DFT-r2SCAN run on LaMnO3 [R-3c] finished: formation energy from the elements = -3.01 eV atom⁻¹ [expt.: LaMnO3 (Pnma): formation enthalpy -1425 kJ/mol, or -2.954 eV/atom (298.15 K, experimental standard enthalpy)]